- Ba2CdF6 (No. 71): r2SCAN meta-GGA (remark: doubtful) direction-averaged hole mass mh (harmonic mean) 4.785 m₀
- Hf2Co3Al (Cmmm): OFR2 magnetic moment 0.34 Bohr magnetons per atom
- AgAlTe2 (No. 156): AM05 average volume per atom 26.3 Å³/atom; vs experimental value: AgAlTe2 (I-42d): volume = 29.31 Å³/atom (diffraction)
- Al4P2AsSb (No. 25), at 0.5 GPa: r2SCAN meta-GGA (remark: without LO-TO splitting) highest-frequency Γ mode without LO–TO splitting 408 1/cm
- Cu3VS2Te2 (No. 35): PET-OMat-S (machine-learned potential) formation energy -0.43 eV/atom
- Th4N4I3Br (No. 107): r2SCAN meta-GGA computed electronic band gap 3.13 eV
- ZrScPd4Zn6 (No. 107): r2SCAN meta-GGA DOS near EF (about ±0.4 eV) 0.506 states/eV per atom, highest phonon frequency at q = 0 for the cell used in the calculation 229.0 1/cm, E_mix (ref. ScPd2Zn3 and ZrPd2Zn3, both P4mm) 9.624 meV atom⁻¹
- PbB2GeO6 (No. 148): DFT (PBEsol) static εr 16.3
- RhPt5 (Cmmm), -3% biaxial strain in the (010) plane: r2SCAN meta-GGA lattice constant a 3.796 Å, unit-cell edge length b 12.23 Å, c lattice constant 3.801 Å, ρ 20.30 g/cc, mean distance to the closest neighbouring atom 2.686 Å, shortest center-to-vertex distance in the Pt coordination polyhedron 2.686 Å
- TiNbGe (Ima2): MACE-MPA-0 (machine-learned potential) arithmetic mean of the Voigt and Reuss shear moduli 78.10 GPa, E_VRH 204.3 GPa, Poisson's ratio (Voigt–Reuss–Hill average) 0.308, speed of sound (longitudinal, polycrystalline) 6.260 km/s, shear sound speed (polycrystalline) 3.298 km/s, elastic Debye temperature θD 431.7 K
- ordered Mg0.75Zn0.25O (No. 12): DFT (PBEsol) softest optical mode frequency at q = 0 (negative if unstable) 150.5 1/cm, mean κ_lat (T = 300 K) 13.04 W m-1 K-1, Tr(κL)/3 at room temperature with zero isotopic mass variance 13.52 W m-1 K-1
- Ca4Cd2SbAsBi2 (No. 8): GW (G0W0@r²SCAN) computed direct gap Eg,dir 0.984 eV